Computed values

Compound & Space group & Case & Theory & Remark & Result & measured \\
\hline
ScTiNb2Si2 & No. 46 & - & GGA-PBEsol & - & average volume per atom 17 Å³ per atom & - \\
Zn2SnSiO6 & No. 146 & at the lattice parameters of Zn2SnGeO6 & r²SCAN & - & CBM effective mass 0.25 m_e & - \\
LuZnPO & No. 166 & under uniaxial strain of +1.2% in the [0001] direction & GGA-PBEsol & - & average volume per atom 16 Å³ per atom & - \\
CrPt & No. 123 & - & PET-OMat-S (machine-learned potential) & - & average volume per atom 13 Å³ per atom & - \\
Nb2VNi & Ama2 & -1.6% uniaxial strain along [010] & HSE & - & N(E) within ~0.2 eV of EF 0.699 states/eV per atom; strain energy per atom 2.274 meV atom⁻¹; uniaxial stress (tension positive) -3.068 GPa & - \\
PtAuSn6 & No. 148 & - & r²SCAN & - & ΔEf -0.1 eV atom⁻¹ & - \\
CN2OSe2 & No. 19 & - & Hartree-Fock & - & calculated VBM–CBM gap 7.9 eV & - \\
RuAuF6 & No. 163 & - & r2SCAN+D3(BJ) & - & largest on-site spin moment 1.708 μB & - \\
C18H14O2Se2 & No. 2 & - & HSE06+D3 & - & average volume per atom 11 Å³ per atom & - \\
TlAuSe & No. 63 & - & HSEsol & - & calculated smallest direct gap 1.008 eV & - \\
LiBa4Bi3O12 & No. 229 & under uniaxial strain of -1% in the [111] direction & GGA-PBEsol & - & calculated smallest direct gap 0.451 eV & - \\
Pd3Hf & No. 221 & - & BEEF-vdW & - & single-crystal elastic constant C44 91.96 GPa; Poisson's ratio (Hill) 0.296; polycrystalline P-wave velocity 4.654 km s⁻¹; aggregate shear-wave velocity VS 2.505 km s⁻¹; elastic-constant Debye temperature TD 327.9 K & - \\
B2 ScRh & Pm-3m & - & HSE & - & calculated VBM–CBM gap 0.0 eV & band gap 0 eV (CsCl type, a metal, no gap) \\
SrAgSb & P-6m2 & on the lattice of BaAgSb & HSEsol & - & calculated smallest direct gap 0.462 eV & - \\
MnO3Cl & No. 36 & under 2 GPa & HSE06+D3 & - & calculated VBM–CBM gap 3.0 eV & - \\
PbAs2O6 & No. 162 & under 7.5 GPa & LDA & - & CBM effective mass 0.37 m_e & - \\
Ag7In & No. 225 & - & SevenNet-0 (machine-learned potential) & - & bulk modulus B 86 GPa & - \\
Cu2TeI6 & No. 148 & - & optB88-vdW & doubtful & hole conductivity effective mass (directional harmonic mean) 0.598 m_e & - \\
PbCd6Te7 & R3m & - & GGA-PBEsol & - & CBM effective mass 0.12 m_e & - \\
BaAu2AlSn & No. 129 & under 1 GPa & r²SCAN & - & average volume per atom 24 Å³ per atom & - \\
Cu2ZnSnSe2Te2 & No. 1 & ordering with P1 symmetry, 50% of pairs unlike & SG4 & - & N(E) within ~0.4 eV of EF 0.328 states/eV per atom & - \\
KGdTe2 & No. 166 & under uniaxial strain of +1.5% in the [1-100] direction & TM & - & net magnetic moment μ 1.8 Bohr magnetons per atom & - \\
CdIn2GeP4 & No. 121 & - & MACE-MPA-0 (machine-learned potential) & - & isotropic shear modulus μ (Hill approximation) 25.60 GPa; polycrystalline Young's modulus (Hill) 68.07 GPa; single-crystal elastic constant C11 89.23 GPa; single-crystal elastic constant C12 57.16 GPa; single-crystal elastic constant C13 54.82 GPa; single-crystal elastic constant C33 87.38 GPa & - \\
LiNbSe3 & No. 148 & - & MACE-MPA-0 (machine-learned potential) & - & average volume per atom 23 Å³ per atom & - \\
Sr2FeTaO6 & P4/mmm & +2% biaxial strain in the (001) plane & HSE & - & largest on-site spin moment 4.253 μB & - \\
VZn3 & No. 194 & at the lattice parameters of VAu3 & LDA & - & net magnetic moment μ 0.0 Bohr magnetons per atom & - \\
WMo2S2Se4 & No. 8 & - & PET-OMAD-S+D3(BJ) (machine-learned potential) & - & isotropic shear modulus μ (Hill approximation) 47.59 GPa; polycrystalline Young's modulus (Hill) 117.5 GPa; Poisson's ratio (Hill) 0.235 & - \\
La3TiSb5 & P63/mcm & -3% uniaxial strain along [11-20] & PET-OMAD-S (machine-learned potential) & - & average volume per atom 27 Å³ per atom & - \\
TiOsFeAl & No. 216 & - & LDA & - & atomic orbital magnetic moment (most magnetic element) 0.055 μB & - \\
NaZnCoH6 & No. 149 & - & TASK & - & CBM effective mass 0.91 m_e & - \\
Zr2HfS2Se4 & No. 156 & -0.75% biaxial strain parallel to (0001) & r2SCAN+rVV10 & - & average volume per atom 24 Å³ per atom & - \\
ZrB12 & No. 225 & - & HISS & without LO-TO splitting & highest-frequency Γ mode without LO–TO splitting 1158 cm^-1 & highest zone-centre phonon 1090 cm⁻¹ (single crystal, polarised Raman scattering) \\